Simulation summary

## hexagonal LiICl2 [P63/mmc, hexagonal]
HSE06 hybrid DFT results
theoretical smallest direct gap: 2.101 eV
hole mass (harmonic mean over directions): 0.958 m_e

## C26H34N4 [P-1], at 1 GPa
r²SCAN+rVV10 results
hole mass (harmonic mean over directions): 1.656 m_e

## Nb2MoReSe8 [P3m1], -2% biaxial strain in the (0001) plane
r2SCAN meta-GGA results
density of states within about 0.4 eV of the Fermi level: 0.530 states/eV per atom

## monoclinic ordered HfZr0.25Ti0.75O [Cm, monoclinic], +1.6% equibiaxial strain in (010)
MACE-MPA-0 (machine-learned potential) results
volume: 15 Å³/atom

## monoclinic Li3GaH6 [C2/m, monoclinic]
HSE06 hybrid DFT results
theoretical band gap: 2.0 eV

## rhombohedral MgZn6S6Se [R3m, rhombohedral], +2% equibiaxial strain in (0001)
r2SCAN meta-GGA results
volume: 21 Å³/atom

## tetragonal TaCo2Ga [P4/mmm, tetragonal]
v2-sregTM results
magnetic moment: 0.5 μB/atom

## monoclinic SrCr2O5 [P21/m, monoclinic]
DFT (PBEsol) results
volume: 13 Å³/atom

## tetragonal Ba3NiN2O [P4/mmm, tetragonal]
DFT-LDA results
remark: doubtful: it includes the strain energy of another functional's geometry
formation energy: -1.4 eV/atom

## tetragonal Sr2ZrO2S2 [I4/mmm, tetragonal]
DFT (PBEsol) results
volume: 19 Å³/atom

## monoclinic Y4Co2Sn5 [C2/m, monoclinic], +1% equibiaxial strain in (010)
r2SCAN meta-GGA results
density of states within about 0.4 eV of the Fermi level: 0.615 states/eV per atom
energy relative to the unstrained cell: 2.106 meV/atom
mean in-plane stress, positive in tension: 1.408 GPa

## monoclinic ordered HgSn0.5Si0.5P2 [C2, monoclinic]
r2SCAN meta-GGA results
volume: 23 Å³/atom

## orthorhombic ZnInGaO4 (indium gallium zinc oxide) [Imma, orthorhombic]
GW (G₀W₀@HSE06) results
theoretical smallest direct gap: 3.933 eV
experiment: ZnInGaO4 (R-3m): band gap = 3.27 eV (powder, optical gap)

## orthorhombic ordered Mg0.75Hg0.25Se [Pmm2, orthorhombic]
mBEEF results
remark: doubtful
hole mass (harmonic mean over directions): 0.750 m_e

## rhombohedral CoRhCl6 [R-3, rhombohedral], under 6 GPa pressure
r2SCAN meta-GGA results
remark: doubtful: the run may have ended in a false, metastable or unconverged electronic or spin state
density of states within about 0.2 eV of the Fermi level: 0.661 states/eV per atom
spin polarisation near the Fermi level: -37.97 %
largest spin moment on one atom: 2.592 μB

## monoclinic SnHfSSe3 [Pm, monoclinic]
r2SCAN meta-GGA results
remark: doubtful: it includes the strain energy of another functional's geometry
formation energy: -1.0 eV/atom